First-principles data

AlSi2Te [P-3m1, trigonal] | r²SCAN+D4 | volume: 25.3 Å³ per atom
Li8Cd4InSn2SbTe16 [Pm, monoclinic], nonmagnetic calculation | r²SCAN+rVV10 | volume: 31.9 Å³ per atom
PdPt2Ag12Au21 [P-1, triclinic] | DFT (r2SCAN) | volume: 17.2 Å³ per atom
Na4MoO5 [P-1] | DFT (r2SCAN) | volume: 12.4 Å³ per atom [experiment: volume = 12.72 Å³/atom (diffraction)]
Ba2NiZn [R3m, rhombohedral] | r²SCAN+rVV10 | volume: 34.7 Å³ per atom
AgPb3BiTe5 [Cm, monoclinic] | r²SCAN+rVV10 | volume: 32.2 Å³ per atom
W4AlC3 [P6_3/mmc, hexagonal] | DFT (r2SCAN) | volume: 11.7 Å³ per atom
NbV2Si [P4_2/mmc, tetragonal] | DFT (r2SCAN) | volume: 14.2 Å³ per atom
Ni6Co2O9 [P-31m, trigonal] | hybrid DFT (HSE06) | volume: 9.2 Å³ per atom
Cu14B14PoSe13S14 [P1, triclinic] | r²SCANh | volume: 15.6 Å³ per atom
Zr5NiSb3 [P63/mcm] | DFT (r2SCAN) | volume: 20.6 Å³ per atom
Ta3Nb4N8 [P-6m2, hexagonal] | DFT (r2SCAN) | volume: 10.7 Å³ per atom
calcium magnesium silicide [Pnma, orthorhombic] | DFT-PBEsol | volume: 22.3 Å³ per atom [experiment: volume = 22.93 Å³/atom (296 K, diffraction)]
Bi6Zn2Te4Se2S5 [P3m1] | r²SCAN+rVV10 | volume: 28.1 Å³ per atom
SmNi4In [F-43m, cubic] | DFT (r2SCAN) | volume: 14.5 Å³ per atom
MgV2F12 [P-3, trigonal] | r²SCAN+U+rVV10 | volume: 12.0 Å³ per atom
NaSc30Se45 [C2/m, monoclinic] | DFT (r2SCAN) | volume: 25.0 Å³ per atom
NiGa2 [Immm, orthorhombic] | DFT (r2SCAN) | volume: 14.5 Å³ per atom
Nd7B8C8Te2SeS2 [P1, triclinic] | r²SCAN+rVV10 | volume: 15.2 Å³ per atom
ordered In0.5Al0.5Se [C2/c, monoclinic] | r²SCAN+rVV10 | volume: 27.8 Å³ per atom
Ni7GaO12 [R3, rhombohedral] | DFT (r2SCAN) | volume: 9.0 Å³ per atom
AgCdGaTe3 [Cm, monoclinic] | r²SCAN+rVV10 | volume: 31.7 Å³ per atom
ScTaGe [P4/nmm, tetragonal] | DFT (r2SCAN) | volume: 18.9 Å³ per atom
MgCr2Pt8Cu [P4/mmm, tetragonal] | DFT (r2SCAN) | volume: 14.7 Å³ per atom